crystal & symmetry & case & method & remark & result & experiment \\
\hline
CrSCl & Pmmn, #59 & ε$_{biax}$ = +1% in the (001) plane, all other strains zero & rev-vdW-DF2 & - & mean distance to the nearest neighbour 2.370 Å; shortest distance from Cl to its first shell of neighbours 2.367 Å; longest distance from Cl to its first shell of neighbours 2.367 Å & - \\
Ru$_7$Ni & Pmmm, #47 & - & HSE06 & - & density of states within about 0.2 eV of the Fermi level 0.775 states/eV per atom & - \\
V2FeNi3 & P4/mmm & - & PBEsol & - & magnetic moment 0.51 μB/atom & - \\
NbWMoSe$_6$ & Cm, #8 & ε$_{biax}$ = -3% in the (010) plane, all other strains zero & GFN1-xTB (tight binding) & - & density of states within about 0.2 eV of the Fermi level 0.776 states/eV per atom & - \\
Cu$_3$CdO$_4$ & R-3m, #166 & - & r²SCAN & - & volume 10.2 Å³/atom & - \\
Ca4SbBr5 & C2/m & +1.5% uniaxial strain along [010] & HSE06 & - & longest distance from Br to its first shell of neighbours 3.129 Å; mean transverse strain -0.394 % & - \\
Nb$_2$CSe$_2$ & R-3m, #166 & starting from the R-3m structure & HSE06+D3(BJ) & without LO-TO splitting & highest zone-center phonon 609 cm-1 & - \\
C14H14N4O4 & P-1 & +4.5% biaxial strain in the (100) plane & r2SCAN+D3(BJ) & - & calculated smallest direct gap 2.016 eV & - \\
Co$_3$Pt$_2$Ni$_3$ & R3m, #160 & - & r²SCAN & - & magnetic moment 1.05 μB/atom & - \\
InAl2C & P63/mmc & - & HSEsol & - & density of states within about 0.2 eV of the Fermi level 0.116 states/eV per atom & - \\
SeO$_2$ & Pmc2$_1$, #26 & - & PBE0 & - & calculated band gap 5.91 eV & - \\
Co$_2$Pt$_3$Ni$_2$ & Cm, #8 & - & r²SCAN & - & mean distance from the Co site to its 12 nearest neighbours 2.636 Å & - \\
CrP2Se6 & R3 & - & TM & doubtful: it includes the strain energy of another functional's geometry & formation energy -0.20 eV/atom & - \\
Ba$_2$Si$_3$O$_8$ & P2$_1$, #4 & - & HSEsol+SOC & - & electron effective mass 0.45 m_e & - \\
CsRbNiCl5 & Imm2 & - & optPBE-vdW & - & magnetic moment 0.12 μB/atom & - \\
Ta$_6$Pt$_7$ & R-3m, #166 & - & PBEsol & - & bulk modulus 269 GPa & - \\
La3ScSb5 & P63/mcm & - & EV93 & doubtful: the k-mesh, or the interpolation on it, may be too coarse & density of states within about 0.4 eV of the Fermi level 0.376 states/eV per atom & - \\
Zr$_4$MoN$_4$ & I4/m, #87 & - & LDA & doubtful: it includes the strain energy of another functional's geometry & formation energy -1.81 eV/atom & - \\
Hf3Ti3CoSeS & P-6 & -0.8% biaxial strain in the (0001) plane & HSE06 & - & calculated band gap 0.00 eV & - \\
sulvanite NbCu3Te4 & P-43m & - & PET-OMat-S (machine-learned potential) & - & formation energy -0.30 eV/atom & - \\
MnFe$_2$Al & F-43m, #216 & - & r2SCAN-L & not the ground state & magnetic moment 1.91 μB/atom & MnFe2Al (Fm-3m): saturation moment per atom 0.33 μB (spontaneous magnetisation) \\
Pb$_2$ZnSnS$_4$ & R-3m, #166 & - & PET-OMAD-S (machine-learned potential) & without LO-TO splitting & highest zone-center phonon 249 cm-1 & - \\
Ba$_2$InP$_2$ & Cmc2$_1$, #36 & biaxially strained by +1.5% in the (001) plane & MVS & doubtful & density of states within about 0.2 eV of the Fermi level 0.293 states/eV per atom & - \\
Ni$_2$PtAl$_3$ & P3m1, #156 & - & MACE-MPA-0 (machine-learned potential) & - & shear modulus (Hill average) 50.10 GPa; Young's modulus (Hill average) 134.2 GPa; elastic constant C11 178.7 GPa; elastic constant C12 105.7 GPa; elastic constant C13 99.61 GPa; elastic constant C33 316.4 GPa & - \\
ordered GaTe$_{0.5}$Se$_{0.25}$S$_{0.25}$ & Pm, #6 & -1% uniaxial strain parallel to [010] & vdW-DF-cx & - & calculated smallest direct gap 0.586 eV & - \\
Fe$_2$Ru$_9$Cu & P4/mmm, #123 & biaxially strained by +1.5% in the (001) plane & PBEsol+DMFT & - & calculated band gap 0.00 eV & - \\
In$_3$NAs$_2$ & P3m1, #156 & - & LDA & - & density of states within about 0.4 eV of the Fermi level 0.128 states/eV per atom & - \\
Cs$_2$BaCd$_2$Se$_4$ & C2/m, #12 & lattice parameters set to Cs$_2$BaCd$_2$Te$_4$ values & ωB97X & - & calculated band gap 6.33 eV & - \\
LiCdAlTe$_3$ & Cm, #8 & - & HSE06 & - & volume 31.6 Å³/atom & - \\
Mg$_3$Y$_2$LuN$_3$O$_3$ & C2/m, #12 & lattice parameters set to Mg$_3$LuSc$_2$N$_3$O$_3$ values & HSE06 & - & calculated band gap 1.73 eV & - \\
ordered Cd$_{0.5}$Zn$_{0.5}$PbO$_2$ & Imm2, #44 & - & HSE06 & doubtful: it relaxed to a cell whose proportions differ from the given one's by over 8% & volume 21.0 Å³/atom & - \\
LuIn$_2$BiTe$_4$ & P2/m, #10 & lattice parameters set to LaIn$_2$BiTe$_4$ values & r²SCAN & - & mean distance to the nearest neighbour 3.205 Å; mean distance from the Lu site to its 6 nearest neighbours 3.108 Å & - \\